- PtPdAu6 in P4/mmm, -1.2% biaxial strain in the (001) plane: EAM (force field) V/N 16.3 A^3/atom
- AlLa6Mg in P4/mmm, tetragonal, +1% [001] uniaxial strain: PET-OMAD-S (machine-learned potential) V/N 30.6 A^3/atom
- ordered Ge0.125Si0.875 in R3, rhombohedral: r2SCAN meta-GGA V/N 18.6 A^3/atom
- GaIn5P5Sb in P3m1, trigonal: r2SCAN meta-GGA V/N 26.3 A^3/atom
- NaBiTeSe in P3m1, P3m1 order with 33% unlike pairs: MACE-MPA-0 (machine-learned potential) V/N 39.1 A^3/atom
- wurtzite ZnS in P63mc: DFT (PBEsol) V/N 19.3 A^3/atom; vs experiment: volume = 19.81 Å³/atom (diffraction)
- Ba2ScTaO6 in P4/mmm: DFT (PBE) V/N 14.3 A^3/atom
- Si5Ge7 in Cm, monoclinic, P = 1 GPa: PET-OMAD-S (machine-learned potential) V/N 21.2 A^3/atom
- K2NiF4-type PbBa2O4: PW91 V/N 18.6 A^3/atom; vs experiment: volume = 17.53 Å³/atom (diffraction)
- W4Se5Te3 in P3m1, -3.6% biaxial strain in the (0001) plane: PBE+D3(BJ) V/N 20.2 A^3/atom
- Ga2InN3 in I-4m2, tetragonal, -2% [001] uniaxial strain: DFT (PBE) V/N 13.3 A^3/atom
- TiVGe4 in F222, -2.4% biaxial strain in the (001) plane: PET-OMAD-S (machine-learned potential) V/N 14.3 A^3/atom